Calculated properties

Compound; Space group; Case; Method; Result; experiment
Ni; Fm-3m; Re substituting for Ni, 1 in 27; r2SCAN; energy of substitution 0.51 eV; -
tetragonal Ba2SrMgO; P4/mmm; neutral v_Mg center, relative to the pure elements, supercell of 30 atoms; PBEsol; formation energy 0.93 eV; -
trigonal Fe2Co3Pd3; P3m1; Li_Pd center (next to 6 Co and 6 Pd), 16.7% Li substitution; PBEsol; "electronic density of states near the Fermi level (within about 0.4 eV) 1.074 states/eV per atom; near-E_F spin polarization -50.60 %; total magnetic moment per cell 22.05 μB; maximum atom-resolved spin moment 2.777 μB"; -
orthorhombic Ni6SnGeSe8; Imm2; -; PET-OMat-S (machine-learned potential); ΔE_f -0.19 eV/atom; -
BaMg2Bi2; Fmmm; -; PET-OMAD-S (machine-learned potential); V/N 31.5 Å^3/atom; BaMg2Bi2 (P-3m1): volume 33.63 Å³/atom (diffraction)
rhombohedral Al4Hf2ZrC6; R3m; Sn_Al center (site 3 of 4), substituted fraction x = 1/16; HSE06; energy of substitution 1.87 eV; -
monoclinic Pb6Se5Te; C2/m; -; HSE06; "calculated largest E_g near the Fermi energy 0.833 eV; calculated E_LUMO − E_HOMO 0.833 eV"; -
Ba2CuZn; Amm2; -; MACE-MPA-0 (machine-learned potential); lowest optical-branch frequency at the BZ center (negative for an imaginary mode) 56.91 cm^-1; -